Simulation summary

wurtz-stannite AgCd2GaS4
functional: SG4
calculated minimum direct energy gap: 1.087 eV
measured: band gap = 2.28 eV (single crystal, 297 K, optical absorption edge)